First-principles data

In experiments on CuAsS (Pnma), the formation enthalpy is -64.11 kJ/mol (298 K, EMF with Cu+ solid electrolyte).
Task: estimate the DFT-LDA result for lautite (CuAsS) (remark: doubtful: it includes the strain energy of another functional's geometry).
Answer: ΔEf -0.23 eV/atom

Q: What does GGA-PBEsol give for rhombohedral Sb (biaxially strained by +1.5% in the (0001) plane)?
A: The electronic density of states near the Fermi level (within about 0.4 eV) is 0.266 states/eV per atom.

Q: What does DFT-LDA give for In₅AlAs₆ in P3m1, no. 156?
A: The a-axis lattice constant is 4.209 Å and the lattice constant c is 20.64 Å.

Q: What does HSE06@PBE give for the GaAl₃N₄(112̄0) surface in P3m1, no. 156 (7.8 Å thick layer)?
A: The electron affinity (EA) is 2.87 eV.